Computed values

monoclinic cadmium tetraphosphide (CdP4) [P2_1/c], on the r2SCAN structure by LC-ωPBE => computed band gap 5.28 eV [experiment: band gap = 0.91 eV]
α-manganese molybdate by DFT-r2SCAN => cohesive energy 5.51 eV per atom
Heusler Ru2MnGa by revPBE => E_form -0.25 eV per atom
antifluorite lithium selenide by vdW-DF3-opt2 => cell volume per atom 17.7 A^3/atom [experiment: volume = 18.05 Å³/atom (diffraction)]
orthorhombic rubidium copper vanadium sulfide (Rb2CuVS4) [Fddd] by AM05 => cell volume per atom 27.1 A^3/atom [experiment: volume = 26.55 Å³/atom (293 K, diffraction)]
hexagonal cesium manganese bromide (CsMnBr3) [P6_3/mmc] by optB88-vdW => computed lowest direct bandgap 2.00 eV
orthorhombic manganese niobate (MnNb2O6) [Pbcn] by r2SCAN0 => lattice parameter a 14.411 Å, b lattice parameter 5.747 Å, cell length c 5.052 Å [experiment: a = 14.424, b = 5.761, c = 5.084 Å (diffraction, on the paper's own axes)]
cubic RbBi2 intermetallic [Fd-3m] by vdW-DF2 => cell volume per atom 41.2 A^3/atom
half-Heusler ErPdBi by r2SCAN0 => cell volume per atom 24.0 A^3/atom
hexagonal InGaO3 [P63/mmc] by PBE0 => lattice parameter a 3.316 Å, cell length c 12.043 Å [experiment: a = 3.31, c = 12.039 Å (diffraction)]
C15 LuFe2 by RPBE => Lu spin moment 0.31 Bohr magnetons, Fe spin moment 2.02 Bohr magnetons [experiment: ordered moment = 1.69 μB (polycrystal, for Fe, 4.2 K, 57Fe spin-echo NMR)]
alpha-CsCl [Pm-3m] by BEEF-vdW => K_0 13 GPa [experiment: bulk modulus = 18 GPa (cubic, polycrystal, 293 K)]